First-principles data

hexagonal Mo4Ni3 in #191 was studied in EAM (force field), where its second-order elastic constant C44 equals 57.76 GPa, its Voigt-Reuss-Hill Poisson ratio ν_VRH equals 0.292, its polycrystalline longitudinal elastic wave velocity vl equals 5.431 km s⁻¹, its aggregate shear-wave velocity VS equals 2.941 km s⁻¹ and its Debye characteristic temperature from elastic data equals 403.9 K. Within DFT (r2SCAN), cubic BaSrCrTaO6 in #216 (at 6 GPa) (remark: not the ground state) is found to have a cell volume per atom of 12.3 Å³/atom. Within DFT-PBEsol, MoPt2 in I4/mmm (on the lattice of TaPt2) (remark: doubtful: the average over energy may be far from the value at the Fermi level itself, and can even change the other way) is found to have an electronic density of states near the Fermi level (within about 0.2 eV) of 0.809 states/eV per atom. triclinic AgAlCl3Br in #1 was studied in DFT (r2SCAN) (remark: without LO-TO splitting), where its highest Γ-point phonon frequency equals 483 cm⁻¹. Within DFT (r2SCAN), cubic Co2GaGe in #225 (+4.5% (001) biaxial strain, out-of-plane dimension fixed) is found to have an average nearest-neighbor distance of 2.558 angstrom, a shortest Co–neighbor distance in the first coordination shell of 2.558 angstrom and a longest Co bond length in the first coordination shell of 2.558 angstrom. LaY2Sn in P4mm was studied in DFT-PBEsol, where its enthalpy of formation equals -0.40 eV atom⁻¹. Within PET-OMat-S (machine-learned potential), L12 MnPt3 ((110)-plane biaxial strain: -0.8%) is found to have a total energy per atom referenced to zero strain of 1.901 meV per atom and an average in-plane normal stress (+ tensile, − compressive) of -2.543 GPa. Within hybrid DFT (HSE06), tetragonal BaAuGa3 in #107 (remark: without LO-TO splitting) is found to have a highest Γ-point phonon frequency of 172 cm⁻¹. Within DFT-PBEsol, trigonal Ca2LuS3 in #164 is found to have a second-order elastic constant C33 of 128.2 GPa, a second-order elastic constant C44 of 65.50 GPa, a Voigt-Reuss-Hill Poisson ratio ν_VRH of 0.224, a polycrystalline longitudinal elastic wave velocity vl of 5.553 km s⁻¹, an aggregate shear-wave velocity VS of 3.311 km s⁻¹ and a Debye characteristic temperature from elastic data of 396.7 K. orthorhombic TaNi5 in #65 ((001)-plane biaxial strain: -1.5%) was studied in mBEEF, where its calculated bandgap energy equals 0.00 eV. Within DFT (r2SCAN), hcp gallium is found to have a calculated bandgap energy of 0.00 eV. In the lab, Ga (Cmce) shows a band gap of 0 eV (a metal, no gap). Within BEEF-vdW, CuAu-ordered copper indium sulfide ((001)-plane biaxial strain: -1%) is found to have a frequency of the lowest Γ-point optical mode (negative values denote imaginary frequencies) of 62.08 cm⁻¹. orthorhombic Zr3SiO in #63 was studied in OFR2, where its enthalpy of formation equals -1.59 eV atom⁻¹. ZrRu3C in Pm-3m was studied in DFT-PBEsol, where its electrical resistivity at 300 K equals 10.2 μΩ-cm. Within hybrid DFT (HSE06), beta-cristobalite silicon dioxide in #122 ((001)-plane biaxial strain: -0.8%) is found to have a calculated bandgap energy of 7.64 eV. Measurements on unstrained SiO2 (phase not stated) find a band gap of 9.0 eV (300 K). Within DFT (r2SCAN), rhombohedral CuSn2Sb in #160 (at the lattice parameters of AuSn2Sb) is found to have an electronic density of states near the Fermi level (within about 0.2 eV) of 0.518 states/eV per atom, a Fermi velocity averaged over the Fermi surface of 6.833 10⁵ m/s, a free-carrier plasma energy averaged over all directions of 5.618 eV, a free-carrier plasma energy in the ab plane of 5.394 eV, an intraband plasma frequency ωp (E ∥ c) of 6.041 eV and a direction-averaged ρλ of 13.04 10⁻¹⁶ Ω m². rhombohedral YCo2Zn in #160 was studied in PET-OMat-S (machine-learned potential), where its frequency of the lowest Γ-point optical mode (negative values denote imaginary frequencies) equals 108.6 cm⁻¹. tetragonal NiAu3 in #123 ((001)-plane biaxial strain: -4.5%) was studied in r²SCAN+rVV10, where its electronic density of states near the Fermi level (within about 0.2 eV) equals 0.580 states/eV per atom, its Fermi velocity averaged over the Fermi surface equals 5.479 10⁵ m/s, its total energy per atom referenced to zero strain equals 14.68 meV per atom and its average in-plane normal stress (+ tensile, − compressive) equals -3.916 GPa. Within DFT (LDA), orthorhombic PtSi2 in #58 is found to have an enthalpy of formation of -0.48 eV atom⁻¹. monoclinic ScBrI2 in #12 was studied in rVV10, where its cell volume per atom equals 35.1 Å³/atom. orthorhombic Pr2Co3CuB4 in #21 was studied in DFT-PBEsol, where its average distance d_avg from Cu to the 4 nearest atoms equals 2.071 angstrom. tetragonal ordered KNa0.5Li0.5S in #115 was studied in DD-PBE0, where its calculated direct band gap equals 4.854 eV. 3R-TaS2 in R3m (-1% biaxial strain in the (0001) plane) was studied in r²SCAN+rVV10, where its cell volume per atom equals 19.3 Å³/atom. Measurements on unstrained TaS2 (Fmm2) find a volume of 35.06 Å³/atom (diffraction). BaRh2Sn2 in I4/mmm was studied in PBEsol+DMFT, where its largest persistent d-electron local moment in the paramagnet equals 0.046 Bohr magnetons, its largest instantaneous d-electron local moment equals 1.144 Bohr magnetons and its effective mass enhancement equals 1.067.